DFT results

Within PBEsol, Bi4PO4Cl (C2/m) (remark: without LO-TO splitting) is found to have a maximum zone-center phonon frequency (no LO-TO splitting) of 484 cm^-1.
Within HSE06, hexagonal Cu2InGaO4 (P-6m2) is found to have a theoretical widest gap in the density of states around EF of 1.626 eV and a theoretical E_gap (HOMO-LUMO) of 1.626 eV.
Within PBE, a (001)-oriented rock-salt hafnium nitride surface (9.1 Å thick) is found to have a D(E) averaged from about 0.2 eV below to about 0.2 eV above EF of 0.453 states/eV per atom.
A neutral vacancy on the F sublattice (V_F) (site 2 of 4) in β-aluminium fluoride (supercell of 24 atoms) was studied in PBE, where its theoretical widest gap in the density of states around EF equals 4.805 eV and its theoretical E_gap (HOMO-LUMO) equals 1.081 eV. Experimentally, undoped AlF3 (R-3c) has a band gap of 11.0 eV (approximate value).
Within PBE, substitutional Sc on the Ti site (Sc_Ti) in rhombohedral Mn2TiSnO6 (R3) (1/4 substitution) is found to have a unit-cell edge length a of 5.293 Å, a length of lattice vector c of 14.42 Å, an average distance from the impurity site to the 6 nearest atoms of 2.138 Å and a change in cell volume per atom of -0.034 %.
Within PBEsol, a neutral S vacancy (next to 2 Bi and 4 Sb) in a sheet of BiSbSTe2 (20-atom cell, from the pure elements) (remark: doubtful) is found to have a ΔEf of 1.8 eV.
Within PET-OMAD-S (machine-learned potential), orthorhombic iridium (Cmcm) is found to have a volume per atom of 14 Å^3/atom. Experiment gives Ir (Fm-3m) a volume of 14.15 Å³/atom (diffraction).
The (010) surface of Cd2HgSTe2 (Imm2) (4.5 Å film) was studied in r2SCAN, where its specific surface energy equals 0.2 J m⁻².